DFT results

According to GGA-PBEsol, NaNbS2 (P63/mmc) (remark: without LO-TO splitting) has a top zone-centre optical mode of 420 cm⁻¹.

At the GGA-PBE level, PrCr9Ge4 (I4/mcm) (remark: 4f levels left out) shows a calculated E_g sampled on the k-grid (possibly larger than the full-zone gap, set to 0 when less than 0.1 eV) of 0.00 eV.

According to rev-vdW-DF2, NbW3S2Se6 (P3m1) ((0001) in-plane biaxial strain of +1.2%) has an electronic density of states near the Fermi level (within about 0.4 eV) of 0.236 states/eV per atom, an E_strain of 3.702 meV/atom and an average in-plane stress (tensile positive) of 2.576 GPa.

According to r²SCAN, Hf3TiS8 (P2/m) has a calculated energy gap of 0.6 eV.

According to HSE06@PBE, Ag2ZnHgAs2S6 (P1) has a calculated smallest direct gap of 2.555 eV.

In experiments on ScPb2TaO6 (Fm-3m), the highest zone-centre phonon is 823 cm⁻¹ (single crystal, Raman scattering). At the GGA-PBE level, ScPb2TaO6 (P4/mmm) (remark: without LO-TO splitting) shows a top zone-centre optical mode of 732 cm⁻¹.

According to GGA-PBE, In2GaAl3Sb6 (Cm) has a formation enthalpy of -0.1 eV atom⁻¹.

According to r²SCAN, InBAs2 (R3m) (on the lattice of InBP2) has a calculated energy gap of 0.0 eV.

According to GGA-PBE, K2SbNbO6 (Fm-3m) has a conduction-band effective mass of 0.34 mₑ.

At the MACE-MPA-0 (machine-learned potential) level, CdZn2Sn (F-43m) shows a formation enthalpy of 0.2 eV atom⁻¹.

At the GGA-PBEsol level, Sc5AlN6 (C2/m) (remark: doubtful: the gap is so narrow that the bands may be crossed or inverted) shows a calculated smallest direct gap of 0.661 eV.

At the r²SCAN level, EuGe2-type calcium disilicide (P-3m1) shows an electronic density of states near the Fermi level (within about 0.2 eV) of 0.152 states/eV per atom and a mean carrier speed at the Fermi energy of 6.493 10⁵ m/s.

At the PBE+D4 level, Li2AuP (P63/mmc) shows a lowest ω_opt(Γ) (< 0 if imaginary) of 23.16 cm⁻¹.

Experiment gives In0.75Ga0.25P (P63mc) a band gap of 1.6 eV (nanostructure, 10 K, photoluminescence assigned to band-to-band emission). According to GLLB-SC, In3GaP4 (Amm2) (biaxially strained by +1.5% in the (001) plane, cell otherwise fixed) has a calculated energy gap of 1.2 eV.

According to GGA-PBEsol, K2Na3F5 (I4/mmm) has a cell volume per atom of 15 A^3/atom.

At the GGA-PBEsol level, ferberite (iron tungstate) (uniaxial strain ε = -1% along [001]) shows a maximum first-shell W–neighbour separation r_max of 2.103 Å and an average strain perpendicular to the loading direction of 0.303 %.